Task: estimate the PBEsol result for NaCrO<sub>2</sub> [No. 12] (-1.5% [001] uniaxial strain).
Answer: maximum first-shell bond length around chromium 2.003 Å and mean ε<sub>trans</sub> 0.359 %

Task: estimate the r²SCAN result for BaPbZr2O6 [Pmm2] (remark: without LO-TO splitting).
Answer: ω<sub>max</sub>(Γ) 709 1/cm

Q: What does PBE give for La<sub>2</sub>NiO<sub>4</sub> [No. 69]?
A: The atomic volume is 14 Å3/atom.
Experiment gives La2NiO4 (Cmce) a volume of 13.47 Å³/atom (diffraction).

Q: What does PET-OMat-S (machine-learned potential) give for cubic MgGdFe4 [F-43m] (remark: not the ground state; without LO-TO splitting)?
A: The ω<sub>max</sub>(Γ) is 252 1/cm.

Q: What does PBEsol give for Cu<sub>2</sub>CdGeO<sub>4</sub> [No. 107] (constrained to the Cu<sub>2</sub>CdSnO<sub>4</sub> lattice)?
A: The DOS within ~0.2 eV of E<sub>F</sub> is 0.384 states/eV per atom.

Task: estimate the LDA result for a 2D sheet of VSn<sub>2</sub>PtS<sub>8</sub> (biaxial strain ε<sub>∥</sub> = +1.6%).
Answer: total magnetic moment per atom 0.1 μ_B/atom

Task: estimate the LDA result for RbAsF<sub>6</sub> [No. 148].
Answer: average ε<sub>∞</sub> 2.042, static refractive index n(0) averaged over directions 1.429 and refractive index difference n<sub>e</sub> − n<sub>o</sub> 0.012

Q: What does SevenNet-0 (machine-learned potential) give for GeGa<sub>2</sub>Sb<sub>2</sub>Se<sub>7</sub> [No. 156] (remark: doubtful: it includes the strain energy of another functional's geometry)?
A: The ΔE<sub>f</sub> is -0.3 eV/atom.

Task: estimate the WC result for double perovskite Sr<sub>2</sub>ZnWO<sub>6</sub> [No. 14].
Answer: atomic volume 12 Å3/atom
Experiment gives it a volume of 12.52 Å³/atom (diffraction).

Q: What does PET-OMAD-S+D3(BJ) (machine-learned potential) give for CuAu-I ordered In<sub>0.5</sub>Ga<sub>0.5</sub>As?
A: The c<sub>44</sub> is 38.49 GPa, the ν<sub>H</sub> is 0.303, the theoretical Vickers hardness (H<sub>v</sub>, empirical model) is 4.326 GPa, the polycrystalline P-wave velocity is 4.240 km s⁻¹, the speed of sound (shear waves, polycrystal) is 2.254 km s⁻¹ and the elastic Debye temperature θ<sub>D</sub> is 257.8 K.

Task: estimate the PBE result for Hf2NbMoN4 [P3m1] (-0.8% biaxial strain in the (0001) plane).
Answer: atomic volume 11 Å3/atom

Task: estimate the r²SCAN result for ZrTaCu<sub>2</sub> [No. 99] (at 2 gigapascals).
Answer: DOS within ~0.4 eV of E<sub>F</sub> 0.818 states/eV per atom

Task: estimate the PET-OMat-S (machine-learned potential) result for Ti<sub>2</sub>MoVSi<sub>4</sub> [No. 25].
Answer: atomic volume 15 Å3/atom

Task: estimate the PBE result for Na<sub>4</sub>CrPtF<sub>12</sub> [No. 166].
Answer: total magnetic moment per atom 0.1 μ_B/atom

Q: What does r2SCAN+D3(BJ) give for CdI2-type HfS<sub>2</sub>?
A: The atomic volume is 22 Å3/atom.

Q: What does HSE06@PBE give for Hf<sub>2</sub>SnSiO<sub>8</sub> [No. 119] (ε<sub>biax</sub> = -3% in the (001) plane)?
A: The calculated band gap is 5.1 eV.